Computed values

HSEsol run on alpha-silicon nitride (P31c), +4.5% (11-20) biaxial strain finished: calculated direct gap Eg,dir = 5.835 eV [experiment: unstrained Si3N4 (P31c): optical gap 5.6 eV (powder, diffuse reflectance edge)]
LDA run on ordered Mg0.75Hg0.25S (P-43m) finished: average electron effective mass = 0.20 m₀
GGA-PBEsol run on intermetallic NbNi2Al3 (P4/mmm) finished: intrinsic resistivity at 300 K = 13 μΩ-cm
TM run on cobalt gallium germanide Co2GaGe (Fm-3m), +4.5% (001) biaxial strain finished: average volume per atom = 12 A^3/atom
GGA-PBEsol run on barium thioaluminate (BaAl2S4) (I422) finished: average volume per atom = 25 A^3/atom
r2SCAN+SOC run on CuMg3S3Se (Cm) finished: average volume per atom = 22 A^3/atom
GGA-PBEsol run on MgSr2BN3 (P4/mmm) finished: bulk elastic modulus = 79 GPa
GGA-PBEsol run on YAlN2 (C2/m) (remark: without LO-TO splitting) finished: highest phonon wavenumber at q = 0 (without LO–TO splitting) = 792 cm^-1